hybrid DFT (HSE06) gives a (001)-oriented film of LaSb (~13 Å thick) a calculated Eg of 0.00 eV.

WC gives GeNiPtSi in Pmn2_1 a D(E) averaged from about 0.4 eV below to about 0.4 eV above EF of 0.294 states/eV per atom.

MACE-MPA-0 (machine-learned potential) gives a neutral strontium antisite on the magnesium site (Sr_Mg) in Mg2Sb2Sr in P-3m1 (pure-element reservoirs, 30-atom supercell) a ΔEf of -0.03 eV.

DFT (PBE) gives the (100) facet of CaCdF4 in Pmmn (film 5.8 angstroms in thickness) a calculated lowest direct bandgap of 3.602 eV.

PBE+D3(BJ) predicts that BeZn2F6 in C222 (remark: doubtful: it includes the strain energy of another functional's geometry) has an E_mix (ref. BeF2 and ZnF2, both P6222) of -20.21 meV per atom.

In the lab, the (100) surface of Ga2O3 (C2/m) shows an electron affinity of 4 eV (single crystal, (100) face, photoemission spectroscopy). PBE+D3(BJ) predicts that the (100) facet of beta-Ga2O3 in C2/m (film 17.7 angstroms in thickness) has an electron affinity of 4.53 eV.

DFT (PBE) gives zinc replacing indium (Zn_In) (site 1 of 2) in CuIn2Te4 in I-4 (substituted fraction x = 1/10) (remark: doubtful) a D(E) averaged from about 0.4 eV below to about 0.4 eV above EF of 0.480 states/eV per atom.

DFT (PBEsol) predicts that copper replacing magnesium (Cu_Mg) in cubic Mg2Si (substituted fraction x = 1/32) (remark: doubtful) has a substitution energy E_sub of 0.98 eV.